Simulation summary

Crystal; Space group; Case; Method; Remark; Calculated VBM–CBM gap [eV]; measured
Mo4S3Se5; Pm, No. 6; -0.5% uniaxial strain along [100]; HSE06@PBE; -; 1.2; -
ZrHfBa2O6; Fm-3m, No. 225; -3% biaxial strain in the (001) plane; HSE06@PBE; -; 5.2; -
Hg2SrAs2; P-3m1, No. 164; -; WC; -; 0.0; -
BiS2; C2/m, No. 12; -0.8% uniaxial strain along [100]; GGA-PBE; -; 0.9; unstrained BiS2 (C2/m): optical gap = 1.1 eV (at an unstated temperature, by UV-Vis-NIR spectroscopy)
MoOF2; P4/mmm, No. 123; at 3 GPa; HSE06; -; 0.0; -
Co2Ir; P-3m1, No. 164; -; LDA; -; 0.0; -
GaScMgC2; P-4m2, No. 115; -; HSEsol; doubtful: the step to a band edge, which was taken from another method's bands, may not hold here; 1.2; -
Sn2Pb2SeSTe2; Pm, No. 6; +1% biaxial strain in the (001) plane; LAK; -; 0.6; -